Calculated properties

| compound | symmetry | case | observed | theory | V/N [Å³/atom] |
|---|---|---|---|---|---|
| CaTe | Pm-3m | at 1 GPa | CaTe (Fm-3m) at ambient pressure: volume 31.93 Å³/atom (diffraction) | DFT-PBEsol | 28.3 |
| Ta₂NbSe₄ | Pm, no. 6 | - | - | PET-MAD-S 1.6 (machine-learned potential) | 21.8 |
| Nb₆FeAl₂ | P-62m, no. 189 | - | - | DFT (r2SCAN) | 16.9 |
| C₁₀H₁₀Br₄N₂Pt | C2/m, no. 12 | - | - | PET-MAD-S 1.6+D3(BJ) (machine-learned potential) | 12.4 |
| Rh₄CuZnGa₂ | P4/mmm, no. 123 | P4/mmm configuration, 100% heteroatomic pairs | - | DFT (r2SCAN) | 13.3 |
| IrAuF₆ | R-3, no. 148 | - | - | LC-ωPBE | 16.8 |
| Sr₂HfBiO₆ | P2₁/c, no. 14 | - | - | SevenNet-l3i5 (machine-learned potential) | 14.9 |
| InCuSe | R-3m, no. 166 | - | InCuSe (F-43m): volume 16.16 Å³/atom (diffraction) | DFT (r2SCAN) | 24.4 |
| AuAg | I4₁/amd, no. 141 | relaxed from the Fddd structure | - | hybrid DFT (HSE06) | 17.6 |
| Fe₁₃CoIr₂ | P4/mmm, no. 123 | - | - | HSE03 | 12.7 |
| Ni₃AgCuGa₃ | Pmm2, no. 25 | biaxially strained by -1.5% in the (100) plane | - | DFT (r2SCAN) | 12.8 |
| Ta₂WGe₂ | P4/mbm, no. 127 | biaxially strained by -3% in the (001) plane | - | PET-OMAD-S (machine-learned potential) | 15.5 |